Calculated properties

formula & space group & case & method & result & experiment \\
\hline
cobalt nickel silicide (CoNi$_3$Si$_8$) & R-3m, No. 166 & - & DFT-PBE & unit-cell parameter a 3.827 Å; c lattice constant 37.48 Å & - \\
iridium tungsten oxide (IrWO$_5$) & Pm, No. 6 & - & DFT-PBEsol & unit-cell parameter a 3.920 Å; length of lattice vector b 3.774 Å; c lattice constant 6.478 Å; crystal density 8.290 g cm⁻³; nearest-neighbor distance averaged over all atoms 1.893 Å; mean nearest-neighbour (NN) distance of tungsten for a coordination number of 6 1.933 Å & - \\
tungsten gallium sulfide (W$_4$GaS$_8$) & F-43m, No. 216 & - & DFT-PBE & unit-cell parameter a 9.804 Å; crystal density 7.483 g cm⁻³; nearest-neighbor distance averaged over all atoms 2.346 Å; shortest interatomic distance d$_{min}$ 2.317 Å & - \\
lithium tantalum niobium oxide (Li$_2$TaNbO$_6$) & R-3, No. 148 & - & DFT-PBE & unit-cell parameter a 5.210 Å; c lattice constant 13.85 Å; crystal density 5.870 g cm⁻³; nearest-neighbor distance averaged over all atoms 1.998 Å; shortest interatomic distance d$_{min}$ 1.995 Å & - \\
PbLi$_2$GeSe$_4$ & I-4, No. 82 & - & DFT-PBEsol & unit-cell parameter a 6.028 Å; c lattice constant 12.04 Å & - \\
WGeSi & Cm, No. 8 & - & DFT-r2SCAN & unit-cell parameter a 8.627 Å; length of lattice vector b 3.268 Å; c lattice constant 12.66 Å; crystal density 11.07 g cm⁻³; nearest-neighbor distance averaged over all atoms 2.615 Å; angle between the a and c axes of the conventional cell 106.9 ° & - \\
indium gallium telluride (InGaTe$_2$) & - & 2D slab & DFT-PBE & unit-cell parameter a 4.256 Å; vertical height h between the lowest and highest atoms 5.320 Å & - \\
indium aluminum nitride (In$_5$AlN$_6$) & P-4m2, No. 115 & C on the N site (CN) (site 3 of 3), dopant: C, 16.7% & DFT-PBEsol & unit-cell parameter a 3.437 Å; c lattice constant 15.08 Å; ⟨d$_{NN}$⟩ (dopant site, 4-fold coordination) 2.131 Å; ΔV/V (per-atom volumes) 2.051 % & - \\
zinc-blende CuCl & F-43m & S substituting for Cl, 1 in 16 & DFT-PBEsol & unit-cell parameter a 5.294 Å; ⟨d$_{NN}$⟩ (dopant site, 4-fold coordination) 2.147 Å; ΔV/V (per-atom volumes) -0.044 % & - \\
B31 NiSi & - & Cu on the Ni site (CuNi), 1 out of 16 & DFT-PBE & unit-cell parameter a 5.168 Å; length of lattice vector b 3.395 Å; c lattice constant 5.608 Å; ⟨d$_{NN}$⟩ (dopant site, 10-fold coordination) 2.521 Å; ΔV/V (per-atom volumes) 0.690 % & - \\
tantalum sulfide (TaS$_2$) & - & 2D slab & DFT-r2SCAN & unit-cell parameter a 3.337 Å; nearest-neighbor distance averaged over all atoms 2.473 Å; vertical height h between the lowest and highest atoms 3.099 Å; mean nearest-neighbour (NN) distance of tantalum for a coordination number of 6 2.473 Å & - \\
HfZrTiN3 & P3m1 & - & DFT-r2SCAN & unit-cell parameter a 3.159 Å; c lattice constant 7.693 Å; crystal density 8.979 g cm⁻³; nearest-neighbor distance averaged over all atoms 2.205 Å; shortest interatomic distance d$_{min}$ 2.153 Å & - \\
tantalum niobium carbide (Ta$_2$NbC$_3$) & P-3m1, No. 164 & - & DFT-PBE & unit-cell parameter a 3.167 Å; c lattice constant 7.764 Å & - \\
SnO & Pmn21 & - & PBE+D3(BJ) & unit-cell parameter a 3.347 Å; length of lattice vector b 5.716 Å; c lattice constant 3.882 Å & - \\
TaNbP2 & Pmm2 & Hf substituting for Ta (site 3 of 4), 12.5% Hf & DFT-PBE & unit-cell parameter a 3.342 Å; length of lattice vector b 3.357 Å; c lattice constant 22.93 Å; ⟨d$_{NN}$⟩ (dopant site, 6-fold coordination) 2.581 Å; ΔV/V (per-atom volumes) 0.812 % & - \\
GeHfO4 & P63mc & H substituting for O (site 1 of 2), 1 in 24 & DFT-PBEsol & unit-cell parameter a 5.999 Å; c lattice constant 9.800 Å; ⟨d$_{NN}$⟩ (dopant site, 2-fold coordination) 1.942 Å; ΔV/V (per-atom volumes) 0.670 % & - \\
gallium selenide (GaSe) & - & Si on the Ga site (SiGa) in a sheet, +2% in-plane biaxial strain, 1 in 18 substituted & DFT-PBEsol & unit-cell parameter a 3.827 Å; vertical height h between the lowest and highest atoms 4.786 Å; ⟨d$_{NN}$⟩ (dopant site, 4-fold coordination) 2.384 Å; relative change in area per atom 0.000 % & - \\
SnSiGe$_2$ & Pmn2$_1$, No. 31 & Ga on the Sn site (GaSn), 1 out of 8 & DFT-PBEsol & unit-cell parameter a 4.053 Å; length of lattice vector b 8.207 Å; c lattice constant 5.826 Å; ⟨d$_{NN}$⟩ (dopant site, 4-fold coordination) 2.458 Å; ΔV/V (per-atom volumes) -1.533 % & - \\
Mo$_3$WSe$_2$Te$_6$ & Pmm2, No. 25 & Bi on the Mo site (BiMo) (next to 6 Te), 1 out of 6 & rev-vdW-DF2 & unit-cell parameter a 3.515 Å; length of lattice vector b 14.51 Å; c lattice constant 6.003 Å; ⟨d$_{NN}$⟩ (dopant site, 6-fold coordination) 3.079 Å; ΔV/V (per-atom volumes) 5.468 % & - \\
Mg-Cu-Sn compound MgCu$_4$Sn & F-43m, No. 216 & Sb on the Sn site (SbSn), 1 out of 4 & DFT-PBE & unit-cell parameter a 7.098 Å; ⟨d$_{NN}$⟩ (dopant site, 16-fold coordination) 2.992 Å; ΔV/V (per-atom volumes) 0.445 % & - \\
ZnMgSi$_2$N$_4$ & Pc, No. 7 & - & DFT-PBEsol & unit-cell parameter a 5.013 Å; length of lattice vector b 5.254 Å; c lattice constant 8.082 Å & - \\
barium strontium tantalum oxide (BaSrTa$_2$O$_6$) & P4/mmm, No. 123 & F on the O site (FO) (site 1 of 3), 1 out of 24 & DFT-r2SCAN & unit-cell parameter a 4.061 Å; c lattice constant 8.174 Å; ⟨d$_{NN}$⟩ (dopant site, 2-fold coordination) 2.141 Å; ΔV/V (per-atom volumes) 0.622 % & - \\
iridium palladium germanide (IrPdGe) & P4/nmm, No. 129 & Co on the Pd site (CoPd), 1 out of 8 & DFT-PBEsol & unit-cell parameter a 3.864 Å; c lattice constant 6.149 Å; mean dopant–nearest-neighbour distance 2.452 Å; ΔV/V (per-atom volumes) -0.397 % & - \\
AlGaNAs & Pm, No. 6 & S on the As site (SAs) (next to 3 Al and 1 Ga), dopant: S, 25% & DFT-PBEsol & unit-cell parameter a 5.711 Å; length of lattice vector b 3.567 Å; c lattice constant 6.234 Å; ⟨d$_{NN}$⟩ (dopant site, 4-fold coordination) 2.420 Å; ΔV/V (per-atom volumes) -0.510 % & - \\
Cd$_2$SnSe$_2$Te & P3m1, No. 156 & - & DFT-PBEsol & unit-cell parameter a 4.139 Å; c lattice constant 10.07 Å; crystal density 6.994 g cm⁻³; nearest-neighbor distance averaged over all atoms 2.877 Å; shortest interatomic distance d$_{min}$ 2.827 Å & - \\
zirconium niobium nitride (ZrNbN$_2$) & P-6m2, No. 187 & O on the N site (ON), 1 out of 18 & DFT-PBE & unit-cell parameter a 3.068 Å; c lattice constant 5.590 Å; ⟨d$_{NN}$⟩ (dopant site, 6-fold coordination) 2.298 Å; ΔV/V (per-atom volumes) 0.181 % & - \\
chromium aluminum boride (Cr$_2$AlB$_2$) & Cmmm, No. 65 & - & DFT-PBEsol & unit-cell parameter a 2.904 Å; length of lattice vector b 10.97 Å; c lattice constant 2.901 Å & a = 2.939, b = 11.06, c = 2.971 Å (powder X-ray diffraction, on the paper's own axes) \\
columbite-type SnO$_2$ & - & - & DFT-PBE & unit-cell parameter a 4.794 Å; length of lattice vector b 5.830 Å; c lattice constant 5.312 Å; crystal density 6.742 g cm⁻³; nearest-neighbor distance averaged over all atoms 2.066 Å; shortest interatomic distance d$_{min}$ 2.066 Å & a = 4.714, b = 5.727, c = 5.214 Å (powder, X-ray diffraction, on the paper's own axes); SnO2 (tetragonal, hexagonal or orthorhombic): density = 6.95 g/cm³ \\
BAlAs$_2$ & P-4m2, No. 115 & - & DFT-PBE & unit-cell parameter a 3.684 Å; c lattice constant 5.463 Å & - \\
B2 SiRu & - & Hf on the Si site (HfSi), 1 out of 16 & DFT-PBE & unit-cell parameter a 2.957 Å; ⟨d$_{NN}$⟩ (dopant site, 8-fold coordination) 2.641 Å; ΔV/V (per-atom volumes) 2.016 % & - \\
CdZnO2 & Pmn21 & Cu substituting for Zn, 1 in 8 & DFT-PBEsol & unit-cell parameter a 3.410 Å; length of lattice vector b 6.026 Å; c lattice constant 5.303 Å; ⟨d$_{NN}$⟩ (dopant site, 4-fold coordination) 1.970 Å; ΔV/V (per-atom volumes) -0.301 % & - \\
Zr$_4$HfC$_2$N$_3$ & C2/m, No. 12 & - & DFT-PBE & unit-cell parameter a 5.677 Å; length of lattice vector b 3.278 Å; c lattice constant 13.51 Å & - \\